Simulation summary

| Compound | Symmetry | System | experiment | Functional | Remark | Result |
|---|---|---|---|---|---|---|
| InGaAs2 | P3m1, No. 156 | - | - | PBEsol | - | volume 26.0 Å³ per atom |
| hcp nickel | P6_3/mmc, No. 194 | - | Ni (Fm-3m): ordered moment = 0.6 μB (for Ni, reduced to saturation at 0 K) | PBE | - | density of states within about 0.2 eV of the Fermi level 2.091 states/eV per atom; spin polarisation near the Fermi level -83.41 %; largest spin moment on one atom 0.621 μB |
| zircon-type scandium phosphate | I4_1/amd, No. 141 | +0.75% uniaxial deformation along [110] | - | r²SCAN | doubtful | hole mass (harmonic mean over directions) 2.481 m_e |
| ErFe4C | P6/mmm, No. 191 | - | - | PBE | - | volume 12.4 Å³ per atom |
| Pb2ZrTiO6 | I4mm | - | - | PET-OMAD-S (machine-learned potential) | - | volume 13.3 Å³ per atom |
| SrGe2O5 | P-1, No. 2 | - | - | HSE06@PBE | - | theoretical smallest direct gap 4.266 eV |
| FeMn3 | Pmmm | - | - | PBEsol | doubtful | density of states within about 0.2 eV of the Fermi level 1.565 states/eV per atom; mean Fermi velocity 2.691 10⁵ m/s |
| In2Al2N3As | Pm, No. 6 | shear strain of +3.38% between the [100] and [010] directions | - | PBEsol | - | energy relative to the unstrained cell 2.430 meV/atom; shear stress 1.501 GPa |
| MnFeP2Se6 | - | sheet | - | PBE | - | largest spin moment on one atom 4.130 μB |
| La2HfN2O2 | P-6m2, No. 187 | - | - | MACE-MPA-0 (machine-learned potential) | without LO-TO splitting | top optical phonon 540 cm⁻¹ |
| TiSiP2I2 | Pm, No. 6 | - | - | rev-vdW-DF2 | - | density of states within about 0.2 eV of the Fermi level 0.310 states/eV per atom |
| TaMoSe2Te2 | P-6m2, No. 187 | +2.4% uniaxial deformation along [1-100] | - | LDA+SOC | - | density of states within about 0.2 eV of the Fermi level 0.528 states/eV per atom |
| tungsten carbide (WC) | P6_3mc, No. 186 | cell parameters taken from WN | - | PBEsol | - | mean distance to the nearest neighbour 1.993 Å; mean distance from the C site to its 4 nearest neighbours 2.041 Å |
| SnGeSTe | R3m, No. 160 | (0001) biaxial strain, ε = -2.4% | - | MS2 | - | theoretical band gap 0.00 eV |
| PbSi4C5 | P3m1 | - | - | HSE06@PBE | - | theoretical band gap 0.86 eV |
| anatase titanium dioxide | - | (001) biaxial strain, ε = +3% | - | PBE | - | energy relative to the unstrained cell 16.90 meV/atom; mean in-plane stress, positive in tension 7.944 GPa |